Calculated properties

Be4TeS3 [Pm, monoclinic] was studied in r2SCAN+rVV10, where its average volume per atom equals 18 Å^3/atom.
ScGaAl2N4 [Pm, monoclinic] (at 8 GPa) was studied in PBEsol on HSE06 bands with spin–orbit coupling, where its direction-averaged μe at 300 K equals 440.8 cm² V⁻¹ s⁻¹.
Within rev-vdW-DF2, HfZrPd3Ag [Imm2, orthorhombic] is found to have a density of states N(E) averaged over approximately EF ± 0.4 eV of 0.433 states/eV per atom.
Zr4NiPd [I422, tetragonal] was studied in MACE-MPA-0 (machine-learned potential), where its average volume per atom equals 20 Å^3/atom.
La2PSe [R-3m, rhombohedral] was studied in DFT (r2SCAN), where its enthalpy of formation equals -2.1 eV atom⁻¹.
Pb2ZnSe2Te [P-3m1, trigonal] (on the lattice of Pb2CdSe2Te) was studied in DFT (r2SCAN) (remark: without LO-TO splitting), where its highest-frequency Γ mode without LO–TO splitting equals 142 1/cm.
Within DD-RSH-CAM, Al5P3As2 [C2, monoclinic] (on the lattice of Ga5P3As2) is found to have a calculated bandgap energy of 2.3 eV.
Pb2ZnSn2S5 [R-3m, rhombohedral] was studied in PET-OMat-S (machine-learned potential), where its lowest zone-center optical phonon frequency (negative if imaginary) equals -56.20 1/cm.
Cs2SrMnI2Br4 [I4/mmm, tetragonal] was studied in DFT-PBEsol (remark: doubtful: the cell and its end members may not have kept one structure), where its ΔH_mix relative to Cs2SrMnBr6 (Fm-3m) and Cs2SrMnI6 (Fm-3m) equals 5.094 meV/atom.
Within DFT (LDA), CaMg2PAs [P3m1, trigonal] is found to have an enthalpy of formation of -1.0 eV atom⁻¹.
AgMgSbO4 [I-4, tetragonal] was studied in DFT (r2SCAN), where its calculated lowest direct bandgap equals 1.559 eV.
Ba2La2O2SeS2 [C2/m, monoclinic] was studied in DFT-PBEsol, where its incompressibility equals 39 GPa.
Within DFT (r2SCAN), Cs4BeAs2 [R-3m, rhombohedral] is found to have an average volume per atom of 43 Å^3/atom.
BaSbO2Cl [Cmcm, orthorhombic] was studied in HSE06+BSE, where its lowest direct exciton binding energy equals 0.705 eV and its refractive index at 589 nm including excitonic effects equals 2.136.
Si5C4Ge [I-4m2, tetragonal] was studied in DFT (r2SCAN), where its lowest zone-center optical phonon frequency (negative if imaginary) equals 119.0 1/cm.
Within LAK, Cs2HgSnS4 [C2] is found to have a conduction-band effective mass of 0.43 mₑ.
SrMgAuAg [R3m] was studied in LAK, where its enthalpy of formation equals -0.5 eV atom⁻¹.
BaSrZr2O6 [Imm2, orthorhombic] was studied in hybrid DFT (HSE06), where its calculated bandgap energy equals 5.0 eV.
HfSnSe [P4/nmm, tetragonal] was studied in DFT-PBEsol, where its calculated density equals 9.904 g/cm3, its nearest-neighbor distance averaged over all atoms equals 2.776 angstrom, its lattice parameter a equals 3.912 angstrom, its c-axis length equals 8.242 angstrom and its average distance from the Sn site to its 8 nearest neighbors equals 2.897 angstrom.
LiO [C2/m, monoclinic] (-2.4% uniaxial strain along [010]) was studied in SCAN, where its energy relative to the unstrained structure equals 1.554 meV/atom and its uniaxial normal stress (compression negative) equals -2.176 GPa.
Within hybrid DFT (HSE06), Ga3P2As [I-4m2, tetragonal] (-3% biaxial strain in the (001) plane) is found to have a calculated bandgap energy of 1.8 eV.
Within r2SCAN0, Si7Ge [I-42m] is found to have a calculated lowest direct bandgap of 1.954 eV.
Mg2HgZn5Se8 [P3m1] was studied in DFT-PBEsol (remark: without LO-TO splitting), where its highest-frequency Γ mode without LO–TO splitting equals 331 1/cm.
Ga2AlAs3 [Cmc2_1, orthorhombic] was studied in DFT-PBEsol (remark: doubtful), where its orientationally averaged electronic relative permittivity εr,∞ equals 11.75 and its mean long-wavelength refractive index equals 3.428.
Within DD-r2SCANH, CsBaP [P4/nmm, tetragonal] is found to have a calculated bandgap energy of 2.1 eV.
La2S2Se [Immm, orthorhombic] was studied in TASK, where its directionally averaged hole effective mass (harmonic mean) equals 0.718 mₑ.
Ga2Al2N3P [Cmm2, orthorhombic] was studied in DFT (r2SCAN), where its conduction-band effective mass equals 0.25 mₑ.
Hf2TiVN2 [Pm] was studied in SevenNet-l3i5 (machine-learned potential), where its incompressibility equals 202 GPa.
Within rVV10, Sc5N4 [R-3m, rhombohedral] is found to have an enthalpy of formation of -1.8 eV atom⁻¹.
Ti6MoW3Al2 [I4mm] was studied in r2SCAN+SOC, where its density of states N(E) averaged over approximately EF ± 0.4 eV equals 0.936 states/eV per atom and its ΔH_mix relative to Ti3Mo2Al (P4/mmm) and Ti3W2Al (P4/mmm) equals 0.936 meV/atom.
Within DFT (r2SCAN), Li4SrSb2 [R-3m, rhombohedral] is found to have a directionally averaged hole effective mass (harmonic mean) of 0.324 mₑ.
As measured, MoTe2 (P21/m) has a formation enthalpy of -84 kJ/mol, or -0.2902 eV/atom (powder, 298.15 K, quoted from O'Hare and Hope). Within rVV10, MoTe2 [P6_3mc, hexagonal] is found to have an enthalpy of formation of -0.2 eV atom⁻¹.